Simulation summary

| compound | space group | system | lab value | functional | remark | result |
|---|---|---|---|---|---|---|
| Mg5Au4Ge | P4/mmm | - | - | DFT (r2SCAN) | - | calculated band gap 0.00 eV |
| PbPd2Ce2 | P4/mbm, No. 127 | - | volume 24.20 Å³/atom (diffraction) | DFT (r2SCAN) | - | volume 24.4 Å³/atom |
| MnZr27Te26 | P-6m2 | - | - | DFT (r2SCAN) | - | energy of formation -0.95 eV/atom |
| NbAg3Te2Se2 | Cmm2, No. 35 | - | - | r2SCAN+rVV10 | - | net moment 0.00 μB/atom |
| CaNaSi4 | R3m, No. 160 | - | - | DFT (r2SCAN) | - | net moment 0.00 μB/atom |
| Al9Ni2Sr | P6/mmm, No. 191 | - | - | DFT (r2SCAN) | - | calculated band gap 0.00 eV |
| alpha-divanadium carbide | - | - | V2C (phase not stated): formation enthalpy -147.5 kJ/mol (298 K) | DFT (r2SCAN) | - | energy of formation -0.56 eV/atom |
| kawazulite (Bi2Te2Se) | - | - | band gap 0.3 eV (n-type) | hybrid DFT (HSE06) | - | calculated band gap 0.57 eV |
| Al5Ir3 | C2/c, No. 15 | - | - | DFT (r2SCAN) | - | density 10.13 g/cm³; energy above competing phases 126 meV/atom; cohesive energy 5.71 eV/atom; states at Fermi level 0.18 per eV per atom |
| wurtz-kesterite ZnAg2SiS4 | - | - | - | DFT (r2SCAN) | - | density-of-states mass of the electrons 0.23 mₑ; density-of-states mass of the holes 1.09 mₑ; electrons' least distance to the next band, among the states near their edge 1.00 eV; electron mass in the lightest direction 0.21 mₑ; electron mass in the heaviest direction 0.26 mₑ; distance from the electrons' edge to the other spin's 0.00 eV |
| AgBi2F12 | P-1 | - | - | r2SCAN+D4 | - | barrier to sliding 10.37 meV/Å² |
| Au(SeO3)Cl | P-1 | - | - | r2SCAN+rVV10 | - | depth of the self-trapped hole's level 0.57 eV; hole self-trapping energy 0.12 eV |
| (001)-oriented SmRbGeSe4 surface | P212121, No. 19 | - | - | r2SCAN+rVV10 | 4f levels left out | semilocal electron affinity 1.93 eV; semilocal ionisation energy 3.87 eV |
| CuAg8As7Se16 | P-1, No. 2 | - | - | r2SCANh | - | energy of formation -0.09 eV/atom |
| (20-3)-oriented Hf3Sc2N4 surface | C2/m, No. 12 | - | - | DFT (r2SCAN) | - | work function 2.70 eV |
| Sc2Ni2Pb | Cmmm | (010) surface, sites: 1 | - | RPA, on RPBE's structures | - | adsorption energy of H in the RPA -0.88 eV |
| (111)-oriented Rh3Ni surface | Pm-3m, No. 221 | ISPIN = 1 | - | DFT (r2SCAN) | - | surface energy 2.12 J/m2 |
| (01-12)-oriented Cu2SrGeS4 surface | P3221, No. 154 | - | - | DFT (r2SCAN) | on (01−12), next to Cu and S | barrier to splitting gaseous H2 in r2SCAN 0.569 eV; barrier to splitting adsorbed H2 in r2SCAN 0.68 eV; transition-state energy for splitting H2 in r2SCAN 0.57 eV |
| In6Ba11O3 | I4/mcm, No. 140 | - | - | r2SCAN+rVV10 | - | calculated band gap 0.00 eV |
| AlTi2B6 | P6/mmm, No. 191 | single copper impurity atom | - | DFT (r2SCAN) | - | heat of solution of Cu 1.50 eV; heat of solution of Cu at saturation 2.14 eV; change of volume by one atom of Cu 1.1 Å³; excess of the heat at saturation over that from the element 0.63 eV |
| TaHfSc2N4 | P-6m2, No. 187 | - | - | DFT (r2SCAN) | - | energy of formation -1.94 eV/atom |
| NiBiO4 | I41md, No. 109 | - | - | hybrid DFT (HSE06) | - | calculated band gap 1.50 eV |
| Be5Te3Se2 | I-4m2, No. 119 | Li at the Be position (Li_Be) | - | a hydrogen-like model (on r2SCAN's band mass) | a hydrogen-like estimate | defect's deepest level, from the nearer band edge 0.11 eV; dopant acceptor level above the valence-band top 0.11 eV |
| PtFe2 | I4/mmm, No. 139 | neutral Fe-site vacancy (V_Fe), Fe-rich chemical potentials | - | DFT (r2SCAN) | - | defect formation energy 0.94 eV |
| TiScN | Pnma, No. 62 | - | - | DFT (r2SCAN) | - | density 4.15 g/cm³; energy above competing phases 106 meV/atom; cohesive energy 5.86 eV/atom; states at Fermi level 0.51 per eV per atom |
| (332)-oriented W8Nb surface | I4/mmm, No. 139 | - | - | DFT (r2SCAN) | - | surface energy 3.63 J/m2 |
| (112)-oriented Ga4Sr surface | I4/mmm, No. 139 | - | - | DFT (r2SCAN) | - | surface energy 0.69 J/m2 |
| BiSc4S2 | P63/mmc, No. 194 | - | - | r2SCAN+rVV10 | - | density 5.09 g/cm³; energy above competing phases 112 meV/atom; cohesive energy 5.07 eV/atom; states at Fermi level 0.49 per eV per atom |
| Al2ZnGeN4 | I-42m, No. 121 | Co interstitial defect (Co_i) | - | the study of a defect (r2SCAN, against HSE06's band edges) | - | defect's formation energy in mid-gap, under the growth that favours it 5.22 eV; interstitial's formation energy in mid-gap, from its element 4.56 eV |
| RhBi7Ag8K8Cl40 | P-1, No. 2 | - | - | HSEsol | - | net moment 0.00 μB/atom |
| (100)-oriented Zr4MgN5 surface | I4/m, No. 87 | - | - | DFT (LDA) | - | work function 2.58 eV |
| BiRhSm | Pnma, No. 62 | - | - | DFT (r2SCAN) | - | density 11.06 g/cm³; energy above competing phases 18 meV/atom; states at Fermi level 0.55 per eV per atom |